Simulation summary

Crystal	Space group	System	Theory	Remark	Result	measured
Ru3PrC2	P6/mmm, No. 191	-	GGA-PBE	-	computed E_gap 0.0 eV	-
NiCoSi4	P4/mmm, No. 123	-	GGA-PBEsol	-	unit cell dimension a 3.771 Å; length of lattice vector c 5.338 Å; mass density 5.032 g/cm^3; mean nearest-neighbour distance 2.301 Å; shortest Co–X distance (X in the first shell) 2.297 Å; first-shell Co bond distance (max.) 2.297 Å	-
plumbic iodide	P-43m, No. 215	-	LDA	-	V/N 40 Å^3/atom	-
Be3HgO4	I-42m	-	r²SCAN	-	formation energy -2.0 eV per atom	-
Ni2LuSi2	I4/mmm, No. 139	-	GGA-PBEsol	-	V/N 14 Å^3/atom	-
ordered Mg0.5Cd0.25Zn0.25O	C2/m, No. 12	under biaxial strain of +1% in the (100) plane	GGA-PBEsol	-	V/N 11 Å^3/atom	-
ZrFe2SrO6	P4/mmm, No. 123	under 6 GPa pressure	LDA	-	V/N 10 Å^3/atom	-
Mn2PtNi	Pmmm	+1.5% biaxial strain in the (001) plane, other dimensions held	GGA-PBEsol	doubtful	N(E) within ~0.2 eV of E_F 1.332 states/eV per atom; Fermi velocity averaged over the Fermi surface 2.126 10⁵ m/s	-
cesium manganese triiodide	P63/mmc, No. 194	under biaxial strain of -2.4% in the (0001) plane	r²SCAN	-	lattice strain perpendicular to the (0001) planes 0.735 %	-
SnHf3S8	-	atomically thin sheet	GGA-PBEsol	-	ionization energy 6.5 eV	-
elemental selenium	Pmma, No. 51	-	PET-OMAD-S (machine-learned potential)	-	bulk modulus K 56 GPa	Se (phase not stated): bulk modulus 9.1 GPa (measurement temperature between 1 and 300 K)
Cu3Mg3S5Se	P3m1, No. 156	-	GGA-PBEsol	-	formation energy -0.7 eV per atom	-
SnZrPb2O6	P4/mmm, No. 123	-	GGA-PBEsol	doubtful	direction-averaged hole mass m_h (harmonic mean) 0.476 m_e	-
stishovite (SiO2)	P42/mnm	-	PW91	-	computed minimum direct band gap 5.607 eV	optical gap 8.75 eV (single crystal, 290 K, optical absorption threshold)
Hf2SnBaO6	Pmm2, No. 25	-	GGA-PBE	-	average electron effective mass 0.97 m_e	-
ordered Mg0.5Hg0.25Zn0.25O	P4mm, No. 99	-	GGA-PBEsol	-	unit cell dimension a 2.984 Å; length of lattice vector c 10.11 Å; mass density 6.984 g/cm^3; mean nearest-neighbour distance 2.057 Å	-
ordered Ga0.5In0.5AlO3	P-3m1, No. 164	-	GGA-PBEsol	-	direction-averaged hole mass m_h (harmonic mean) 1.448 m_e; polycrystalline shear modulus in the Voigt-Reuss-Hill approximation 94.65 GPa; Young's modulus E in the Hill approximation 246.1 GPa; second-order elastic constant C11 319.8 GPa; second-order elastic constant C12 175.6 GPa	-
AlGaMgSe4	I-4, No. 82	-	r²SCAN	-	mass density 4.045 g/cm^3; mean nearest-neighbour distance 2.429 Å; unit cell dimension a 5.770 Å; length of lattice vector c 10.78 Å; ⟨d⟩ from the Mg site to its 4 NNs 2.583 Å	-
SiGe	P21/m	+1% biaxial strain in the (001) plane	GGA-PBEsol	-	unit cell dimension a 5.589 Å; unit-cell edge length b 3.962 Å; length of lattice vector c 7.812 Å; mass density 3.867 g/cm^3; mean nearest-neighbour distance 2.382 Å; shortest Si–X distance (X in the first shell) 2.356 Å	-
Ti2LaSbO6	Cm, No. 8	under 16 GPa pressure	GGA-PBE	-	N(E) within ~0.2 eV of E_F 0.142 states/eV per atom	-
LaAgTi2O6	P4/mmm	-	GGA-PBEsol	-	average electron effective mass 0.59 m_e	-
Sc3Y2N5	R-3m, No. 166	-	PET-OMAD-S (machine-learned potential)	-	bulk modulus K 183 GPa	-
SnNaP	P63mc, No. 186	-	PET-MAD-S 1.6 (machine-learned potential)	-	bulk modulus K 37 GPa	-
AuZr2	I4/mmm, No. 139	-	r²SCAN	-	frequency of the lowest Γ-point optical mode (negative values denote imaginary frequencies) 86.72 cm^-1	-
Sn5MgO6	Cm, No. 8	-	MACE-MPA-0+D3(BJ) (machine-learned potential)	-	polycrystalline shear modulus in the Voigt-Reuss-Hill approximation 16.24 GPa; Young's modulus E in the Hill approximation 43.85 GPa; Hill-averaged Poisson ratio 0.350; polycrystalline longitudinal sound velocity 3.572 km/s; v_t (polycrystal) 1.716 km/s; Debye temperature (elastic) 219.5 K	-
Al3P2As	P-3m1, No. 164	-	r2SCAN+D3(BJ)	-	N(E) within ~0.2 eV of E_F 0.251 states/eV per atom	-
ordered Ge0.5Si0.5O2	C2, No. 5	-	GGA-PBE	-	V/N 16 Å^3/atom	-
PbCa3	Pm-3m, No. 221	under biaxial strain of +1% in the (110) plane	r²SCAN	doubtful: the average over energy may be far from the value at the Fermi level itself, and can even change the other way	N(E) within ~0.2 eV of E_F 0.418 states/eV per atom; Fermi velocity averaged over the Fermi surface 1.451 10⁵ m/s	-
SnMgSb2	Ima2, No. 46	-	r²SCAN	doubtful: it includes the strain energy of another functional's geometry	formation energy 0.0 eV per atom	-
AlFe2BiO6	R3, No. 146	-	GGA-PBE	doubtful	computed E_gap 0.7 eV	-
Mg6S3SeTe2	Pmm2, No. 25	-	LDA	-	formation energy -1.1 eV per atom	-
ordered Cd0.5Zn0.5Se0.5Te0.5	Pmm2, No. 25	-	rSCAN	-	computed minimum direct band gap 1.133 eV	-